{"compound": "Sr₂TiZnO₆", "space_group": "P4/mmm", "method": "DFT-PBEsol", "near-Fermi-level density of states (DOS, window half-width ≈ 0.2 eV) [states/eV per atom]": 0.690}
{"compound": "Ga₄AsN₃", "space_group": "Cm", "method": "DFT (LDA)", "volume [Å3/atom]": 14}
{"compound": "TiSiO₄", "space_group": "Cmmm", "method": "DFT-r2SCAN", "conduction-band effective mass [m_0]": 0.91}
{"compound": "Sn₂SSe", "space_group": "R3̄m", "system": "-1.5% biaxial strain in the (11-20) plane", "method": "DFT-PBEsol", "unit-cell edge length c [Å]": 19.93, "volumetric mass density [g/cm3]": 5.893, "mean NN distance [Å]": 2.858, "shortest S nearest-neighbour distance [Å]": 2.835, "longest S–X distance (X = first-shell neighbor) [Å]": 2.881, "ε⊥ (normal to the (112̄0) plane) [%]": 1.252}
{"compound": "TlAlAs₂", "space_group": "P4/mmm", "method": "PET-MAD-S 1.6 (machine-learned potential)", "incompressibility [GPa]": 48}
{"compound": "WVO₄", "space_group": "Cmmm", "system": "on the lattice of TiVO4", "method": "DFT-PBE", "magnetic moment per atom [μ_B/atom]": 0.4}
{"compound": "CsNaCd₈Sb₆", "space_group": "Pmmm", "system": "on the lattice of CsNaCd8Bi6", "method": "DFT-PBE", "near-Fermi-level density of states (DOS, window half-width ≈ 0.4 eV) [states/eV per atom]": 0.188}
{"compound": "WIrCoAl", "space_group": "P4mm", "method": "DFT-PBEsol", "ΔHf [eV/atom]": -0.5}
{"compound": "Mg₂Sn₃S₄Se", "space_group": "Imm2", "method": "DFT (LDA)", "volume [Å3/atom]": 22}
{"compound": "MgNb₃", "space_group": "Fm3̄m", "method": "DFT-PBE", "near-Fermi-level density of states (DOS, window half-width ≈ 0.2 eV) [states/eV per atom]": 1.114}
{"compound": "CoNiGeSi", "space_group": "P2₁", "system": "+1% biaxial strain in the (001) plane", "method": "PET-MAD-S 1.6 (machine-learned potential)", "energy difference ΔE with respect to the unstrained lattice [meV/atom]": 1.736, "average in-plane stress (σxx + σyy)/2 (tensile > 0) [GPa]": 2.324}
{"compound": "HfZrN₂", "space_group": "P4mm", "system": "-1% biaxial strain in the (001) plane", "method": "DFT-PBEsol", "ε⊥ (normal to the (001) plane) [%]": 0.373}
{"compound": "YGa₂N₃", "space_group": "P3m1", "method": "PET-MAD-S 1.6+D3(BJ) (machine-learned potential)", "remark": "without LO-TO splitting", "highest phonon wavenumber at q = 0 (without LO–TO splitting) [1/cm]": 762}
{"compound": "Sr2ZrTiO6", "space_group": "Fm-3m", "method": "DFT-PBE", "remark": "doubtful: it includes the strain energy of another functional's geometry", "ΔHf [eV/atom]": -3.2}
{"compound": "ZrSnS₃Se", "space_group": "P3m1", "system": "+1.5% uniaxial strain along [1-100]", "method": "DFT (LDA)", "remark": "doubtful: the gap is so narrow that the bands may be inverted", "conduction-band effective mass [m_0]": 0.44}
{"compound": "SrRuO3", "space_group": "I4/mcm", "method": "DFT-PBE", "remark": "doubtful", "near-Fermi-level density of states (DOS, window half-width ≈ 0.2 eV) [states/eV per atom]": 0.453, "spin polarization near EF [%]": -31.84}
{"compound": "27R-SiC", "space_group": "R3m", "system": "+0.75% uniaxial strain along [1-100]", "expt.": "unstrained SiC (27R, R3m): a = 3.08, c = 68 Å, density 3.21 g/cm³", "method": "DFT-PBE", "cell length a [Å]": 3.110, "unit-cell edge length c [Å]": 68.32, "volumetric mass density [g/cm3]": 3.155, "mean NN distance [Å]": 1.897, "shortest C nearest-neighbour distance [Å]": 1.896, "longest C–X distance (X = first-shell neighbor) [Å]": 1.905}
{"compound": "Zr3Co3Ge2Si", "space_group": "P-6", "method": "revPBE", "density of states at the Fermi level [states/eV per atom]": 0.681, "spin polarization near EF [%]": 5.80, "largest single-site spin moment (m_max) [μ_B]": 0.242}
{"compound": "WMoCuAl₅", "space_group": "P4/mmm", "system": "+0.8% biaxial strain in the (001) plane", "method": "revTPSS", "theoretical band gap [eV]": 0.0}
{"compound": "CuNbO₃", "space_group": "R3̄", "expt.": "CuNbO3 (C2/m): volume 13.54 Å³/atom (diffraction)", "method": "DFT-PBE", "volume [Å3/atom]": 12}
{"compound": "HfTiV₂O₈", "space_group": "Cm", "system": "+2.4% biaxial strain in the (010) plane", "method": "DFT-PBEsol", "largest single-site spin moment (m_max) [μ_B]": 0.798, "energy difference ΔE with respect to the unstrained lattice [meV/atom]": 11.27, "average in-plane stress (σxx + σyy)/2 (tensile > 0) [GPa]": 6.238}
{"compound": "Cr₂Sb₂Al₂O₉", "space_group": "Pbam", "method": "PBE+U", "largest single-site spin moment (m_max) [μ_B]": 2.900}
{"compound": "rock-salt TiN", "space_group": "Fm-3m", "system": "-1.5% biaxial strain in the (001) plane", "method": "DFT (LDA)", "near-Fermi-level density of states (DOS, window half-width ≈ 0.2 eV) [states/eV per atom]": 0.379, "mean magnitude of the group velocity on the Fermi surface [10⁵ m/s]": 7.623, "energy difference ΔE with respect to the unstrained lattice [meV/atom]": 11.29, "average in-plane stress (σxx + σyy)/2 (tensile > 0) [GPa]": -12.75}
{"compound": "SnGeO₄", "space_group": "Cmmm", "system": "+1% biaxial strain in the (001) plane", "method": "DFT-PBEsol", "softest optical mode frequency at q = 0 (negative if unstable) [1/cm]": 122.4}
{"compound": "SnCdGe₂N₄", "space_group": "Cm", "method": "DFT-PBEsol", "remark": "doubtful: the gap is so narrow that the bands may be inverted", "hole effective mass mh* harmonically averaged over directions [m_0]": 0.748}
{"compound": "Li₆PAs", "space_group": "P6̄m2", "method": "DFT-PBE", "theoretical Eg (direct) [eV]": 1.982}
{"compound": "NbWSSe₃", "space_group": "P3m1", "system": "+1% biaxial strain in the (0001) plane", "method": "PBE+D3(BJ)", "volume [Å3/atom]": 20}
{"compound": "Ga₂InN₃", "space_group": "P3̄m1", "method": "HSEsol", "theoretical Eg (direct) [eV]": 2.520}
{"compound": "α-Na₂Ti₃Cl₈", "method": "SevenNet-0 (machine-learned potential)", "ΔHf [eV/atom]": -1.6}
{"compound": "InAuO", "space_group": "P4₂22", "method": "DFT-r2SCAN", "volume [Å3/atom]": 21}
{"compound": "Zr₃N₂", "space_group": "R3̄c", "system": "-1.5% biaxial strain in the (10-10) plane", "method": "DFT-r2SCAN", "volume [Å3/atom]": 14}
{"compound": "In₆MoO₁₂", "space_group": "R3̄", "method": "CHGNet 0.3.0 (machine-learned potential)", "incompressibility [GPa]": 133}